First-principles data

When delafossite AgGaO2 in R-3m (-0.8% uniaxial strain along [0001]) is calculated with DFT-LDA, the V/N is 11.5 Å3/atom. Experimentally, unstrained AgGaO2 (Pna21) has a volume of 13.59 Å³/atom (293 K, diffraction).
We ran MACE-MPA-0 (machine-learned potential) on tetragonal CoNi2Pd in P4/mmm (+2% biaxial strain in the (001) plane) and found that its V/N is 12.4 Å3/atom.
When DyPdCu3Au in R3m is calculated with DFT (PBEsol), the V/N is 15.3 Å3/atom.
We ran DFT (PBEsol) on tetragonal AgAlO2 in I-42d and found that its V/N is 12.6 Å3/atom. In experiments on AgAlO2 (P63/mmc), the volume is 11.09 Å³/atom (diffraction).
We ran DFT (PBEsol) on orthorhombic NbPd3Pt5 in Imm2 and found that its V/N is 14.9 Å3/atom.
When orthorhombic ZrV5 in Cmmm is calculated with DFT (r2SCAN), the V/N is 14.8 Å3/atom.
We ran DFT (r2SCAN) on monoclinic Rh7Sn3 in C2/m (+1.5% uniaxial strain along [010]) and found that its V/N is 15.6 Å3/atom.
When orthorhombic Zr2AlO5 in Cmcm is calculated with DFT (PBEsol), the V/N is 12.4 Å3/atom.
When SnGe4Se4Te in R3m is calculated with rev-vdW-DF2, the V/N is 24.8 Å3/atom.
We ran PET-OMAD-S (machine-learned potential) on orthorhombic Ti3C2N in Immm and found that its V/N is 9.7 Å3/atom.
When rhombohedral HgZnSSe in R3m (-3% biaxial strain in the (0001) plane) is calculated with Stillinger-Weber (force field), the V/N is 23.0 Å3/atom.
We ran DFT (PBEsol) on Sr2CrSbO6 in C2/m (spins parallel) and found that its V/N is 12.2 Å3/atom.